Task: estimate the TM result for CuMgSe2 [Cmc21].
Answer: electronic DOS in a window of about ±0.2 eV centered on the Fermi energy 0.351 states/eV per atom

Q: What does r2SCAN+rVV10 give for CSe2 [P42/mnm] (at 2 GPa)?
A: The average volume per atom is 25.0 Å^3/atom.

Task: estimate the HISS result for yttrium osmium nickel germanide (Y2OsNiGe4) [Amm2, No. 38].
Answer: average volume per atom 18.3 Å^3/atom

Task: estimate the PET-OMAD-S (machine-learned potential) result for zirconium nickel platinum germanide (Zr4NiPt3Ge4) [Pm, No. 6] (+3% uniaxial strain along [010]).
Answer: average volume per atom 16.6 Å^3/atom

Q: What does DFT-r2SCAN give for Tl3SeO4F [I4/mcm, No. 140]?
A: The hole effective mass m_h* harmonically averaged over directions is 0.874 mₑ.

Task: estimate the r2SCAN+D3(BJ) result for YOBr (yttrium oxybromide) [P4/nmm, No. 129] (on the lattice of SbOBr).
Answer: hole effective mass m_h* harmonically averaged over directions 1.067 mₑ

Task: estimate the SevenNet-l3i5 (machine-learned potential) result for yttrium titanium hydride (YTiH6) [Fm-3m, No. 225].
Answer: bulk modulus B 54 GPa

Q: What does HSEsol give for SrAu2Ga2 intermetallic [Fddd, No. 70]?
A: The computed E_g is 0.00 eV.

Task: estimate the DFT-PBEsol result for ZrSc5Ru8In2 [P2/m].
Answer: ΔH_f -0.42 eV/atom

Task: estimate the DFT-HSE06 result for cubic Ba2BiTaO6 [Fm-3m, No. 225] (at 2.5 GPa).
Answer: effective mass of electrons 0.73 mₑ

Q: What does DFT-HSE06 give for lanthanum chromium silicide (La2Cr3Si) [P6_3/mmc, No. 194] (on the lattice of U2Cr3Si)?
A: The computed E_g is 0.00 eV.

Q: What does HSE03 give for Pt4In intermetallic [Imma, No. 74]?
A: The average volume per atom is 16.2 Å^3/atom.

Q: What does r2SCAN+rVV10 give for C16H11ClO [P1, No. 1] (+2.25% uniaxial strain along [010], other dimensions held)?
A: The hole effective mass m_h* harmonically averaged over directions is 2.750 mₑ, the strain energy is 0.293 meV per atom and the uniaxial stress (+ tensile, − compressive) is 0.414 GPa.

As measured, unstrained ZnS (15-layer polytype, R3m) has a volume of 19.85 Å³/atom (diffraction).
Q: What does Stillinger-Weber (force field) give for 15R-ZnS [R3m] (+0.75% uniaxial strain along [0001])?
A: The average volume per atom is 19.8 Å^3/atom.

Q: What does PET-OMat-S (machine-learned potential) give for TaNb2Co2Al7 intermetallic [Cm, No. 8] (+0.75% uniaxial strain along [010])?
A: The average volume per atom is 15.2 Å^3/atom.

Q: What does AM05 give for YZrPt2 intermetallic [P4/mmm, No. 123]?
A: The electronic DOS in a window of about ±0.2 eV centered on the Fermi energy is 0.886 states/eV per atom and the Fermi velocity averaged over the Fermi surface is 4.284 10⁵ m/s.